Within PBE, AgAsF4 [Cmmm] (remark: doubtful) is found to have a hole mass (harmonic mean over directions) of 1.096 m_e.

trigonal Zn6SSe5 [P3m1] was studied in AM05, where its calculated smallest direct gap equals 1.620 eV.

Within r2SCAN, RuO2 [P42/mnm] (-1.2% biaxial strain in the (001) plane) is found to have a strain normal to the (001) plane of 0.869 %.

rhombohedral ordered AlP0.25As0.75 [R3m] ((0001) biaxial strain, ε = -1.5%) was studied in PBEsol, where its lowest optical phonon at the zone centre (negative if imaginary) equals 57.15 cm⁻¹, its mean electronic relative permittivity equals 9.150, its long-wavelength refractive index (mean over directions) equals 3.025 and its birefringence (extraordinary less ordinary index) equals 0.025.

Within PBE+U, SrV2P2O10 [Fdd2] is found to have a formation energy of -2.8 eV per atom.

orthorhombic RhCu intermetallic [Pmma] (uniaxial strain ε = +2.4% along [010]) was studied in revTPSS, where its density of states within about 0.2 eV of the Fermi level equals 1.130 states/eV per atom, its mean Fermi velocity equals 2.813 10⁵ m/s, its spin polarisation near the Fermi level equals -25.95 % and its largest spin moment on one atom equals 0.780 μB.

A sheet of TaPtS3Se (-1% biaxial strain in its plane) was studied in PBE (remark: doubtful), where its work function equals 4.9 eV.

tetragonal lead titanium manganese oxide (Pb2TiMnO6) [P4/mmm] was studied in LDA, where its magnetic moment equals 0.3 μB per atom.

orthorhombic HFeSe2 [Pnnm] (+4.5% equibiaxial strain in (100), other strain components zero) was studied in LDA, where its density of states within about 0.2 eV of the Fermi level equals 0.565 states/eV per atom, its spin polarisation near the Fermi level equals 7.51 %, its largest spin moment on one atom equals 0.787 μB, its energy relative to the unstrained cell equals 40.17 meV/atom and its mean in-plane stress, positive in tension equals 9.813 GPa.

ErP [Fm-3m] was studied in PBEsol (remark: not the ground state), where its volume equals 21 Å³ per atom.

Zr3TiO8 [Pmm2] was studied in PBE, where its hole mass (harmonic mean over directions) equals 1.588 m_e.

tetragonal tantalum chromium titanium carbide (Ta2Cr2TiC5) [I4/mmm] was studied in LAK (remark: doubtful: it includes the strain energy of another functional's geometry), where its formation energy equals -0.4 eV per atom.

Within PBE, monoclinic scandium aluminum nitride (Sc6AlN7) [C2/m] (remark: doubtful: it includes the strain energy of another functional's geometry) is found to have a formation energy of -2.0 eV per atom.

monoclinic ZrO2 [P21/c] (+2% biaxial strain in the (001) plane, other dimensions held) was studied in PBEsol (remark: doubtful), where its electron effective mass equals 1.55 electron masses.

monoclinic niobium tungsten oxide (NbWO4) [P21/c] (under +1.5% shear between [010] and [001]) was studied in PET-OMAD-S (machine-learned potential), where its energy relative to the unstrained cell equals 0.254 meV/atom and its shear stress equals 0.475 GPa.

monoclinic ordered CoAgIn1.5Al1.5 [Pm] was studied in PET-OMat-S (machine-learned potential), where its lowest optical phonon at the zone centre (negative if imaginary) equals 50.89 cm⁻¹.

cubic MnCo intermetallic [Pm-3m] ((111) biaxial strain, ε = +1.5%) was studied in LDA, where its magnetic moment equals 2.0 μB per atom.

In the lab, TiO2 (TiO2 (B), C2/m) shows a band gap of 3.0 eV (n-type). Within PBEsol, titania(B) (-3% uniaxial deformation along [010], cell otherwise fixed) is found to have a calculated band gap of 3.0 eV.

As measured, AuTe2I (Pmma) has a volume of 30.24 Å³/atom (diffraction). Within MACE-MPA-0 (machine-learned potential), orthorhombic AuTe2I [Pmma] is found to have a volume of 34 Å³ per atom.

Within RPBE, a free-standing 2D crystal of ordered In0.5Ga0.5S (-0.5% equibiaxial in-plane strain) (remark: doubtful) is found to have a hole mass (harmonic mean over directions) of 3.073 m_e.

Within PBE, LiAuSn [P63/mmc] is found to have a density of states within about 0.2 eV of the Fermi level of 0.279 states/eV per atom.

Within PBEsol, tetragonal ordered Hf0.5Zr0.5CO4 [I-4m2] (3 GPa) is found to have a lattice constant a of 6.349 Å, a lattice constant c of 5.429 Å, a density of 6.401 g/cm³, a mean distance to the nearest neighbour of 1.519 Å, a shortest distance from O to its first shell of neighbours of 1.394 Å and a longest distance from O to its first shell of neighbours of 1.394 Å.

Rb2PtCl4 [P4/mmm] was studied in PET-OMAD-S (machine-learned potential), where its shear modulus (Hill average) equals 7.45 GPa, its Young's modulus (Hill average) equals 18.59 GPa, its elastic constant C11 equals 23.28 GPa, its elastic constant C12 equals 4.80 GPa, its elastic constant C13 equals 8.04 GPa and its elastic constant C33 equals 21.92 GPa.

trigonal TiSn2SSe5 [P3m1] was studied in MS2 (remark: doubtful: it includes the strain energy of another functional's geometry), where its formation energy equals -0.7 eV per atom.